Simulation summary

| crystal | space group | case | experiment | functional | remark | result |
|---|---|---|---|---|---|---|
| MnPd2PtO6 | Cmmm | +0.75% biaxial strain in the (001) plane | - | TASK | - | calculated band gap 0.0 eV |
| Sn3Se4Te2 | P-3m1 | - | - | rVV10 | - | lowest zone-center optical phonon frequency (negative if imaginary) 19.91 cm-1 |
| Mg2Cd3S5 | R3m, No. 160 | biaxial ε_∥ = +1.5%, (0001) plane | - | SCAN | - | calculated band gap 2.1 eV |
| Ta2VPt | P4/mmm, No. 123 | - | - | DFT-PBEsol | without LO-TO splitting | highest optical phonon frequency at Γ 265 cm-1 |
| ScNbP2 | R-3m, No. 166 | fixed ScZrP2 cell | - | TM | - | density of states within about 0.2 eV of the Fermi energy 0.424 states/eV per atom; mean Fermi velocity ⟨v_F⟩ 4.485 10⁵ m/s |
| HgZn4Te5 | Imm2, No. 44 | - | - | DFT-PBEsol | - | atomic volume 29 Å^3/atom |
| CaZnO2 | P-4m2, No. 115 | - | - | r2SCAN-L | - | average electron effective mass 0.28 m_0 |
| CaMgPH | R-3m, No. 166 | - | - | DFT-PBEsol | - | E_f -0.8 eV per atom |
| MgCd4Te5 | I-4, No. 82 | - | - | DFT-r2SCAN | doubtful | phonon thermal conductivity along the c-axis at room temperature 4.313 W/(m·K) |
| TiBiS2 | P-6m2 | +1.8% shear strain between [11-20] and [0001] | - | PBEsol+DMFT | - | largest screened d-shell local moment in the paramagnetic phase 0.379 μB; highest instantaneous on-site magnetic moment of the d electrons 1.556 μB; quasiparticle mass enhancement 1.309 |
| Nb2IrCo3 | R-3m, No. 166 | - | - | DFT-HSE06 | - | atomic volume 13 Å^3/atom |
| Sc2Ir | I4/mmm, No. 139 | - | - | DFT-PBEsol | - | E_f -0.7 eV per atom |
| SrCaW2O8 | I-4, No. 82 | - | - | DFT-PBEsol | - | static k value 11 |
| Ga7P4As2Sb | R3m | - | - | DFT-r2SCAN | - | atomic volume 22 Å^3/atom |
| Hf2SnPbO8 | C2, No. 5 | - | - | MACE-MPA-0 (machine-learned potential) | doubtful | E_f -2.5 eV per atom |
| Ga2BiSbS4 | P2, No. 3 | - | - | DFT-HSE06 | - | E_f -0.4 eV per atom |
| scheelite-type ScVO4 | I41/a, No. 88 | - | - | PET-OMAD-S (machine-learned potential) | - | Hill shear modulus 46.87 GPa; Hill-averaged Young's modulus 128.7 GPa; elastic tensor component C11 294.2 GPa; elastic tensor component C12 139.6 GPa; elastic tensor component C13 107.1 GPa; elastic tensor component C33 234.4 GPa |
| NaPt2Se3 | R-3m, No. 166 | - | - | PET-OMat-S (machine-learned potential) | - | lowest zone-center optical phonon frequency (negative if imaginary) 61.97 cm-1; mean κ_lat (T = 300 K) 2.287 W/(m·K); κ_L perpendicular to c at room temperature 3.257 W/(m·K); phonon thermal conductivity along the c-axis at room temperature 0.346 W/(m·K); isotopically pure lattice thermal conductivity κ_pure at room temperature, averaged over x, y and z 2.328 W/(m·K) |
| SrAl2Po4 | I422, No. 97 | - | - | DFT-r2SCAN | - | calculated band gap 1.3 eV |
| Al2B3N5 | R3m | - | - | DFT-r2SCAN | without LO-TO splitting | highest optical phonon frequency at Γ 1225 cm-1 |
| Sc2AgGa3 | P3m1 | - | - | DFT-r2SCAN | - | atomic volume 18 Å^3/atom |
| MgZn3Te4 | P3m1, No. 156 | - | MgZn3Te4 (alloy, F-43m): band gap 2.4 eV (UV-vis-NIR transmittance) | GW (G0W0 from r2SCAN) | - | calculated minimum direct band gap 2.570 eV |
| V5Cu | Cmmm, No. 65 | - | - | MACE-MPA-0 (machine-learned potential) | - | E_f 0.1 eV per atom |
| FeNi2Te4 | C2/m | +3% biaxial strain in the (001) plane, other dimensions held | - | DFT (LDA) | - | net spin moment 0.2 μB/atom |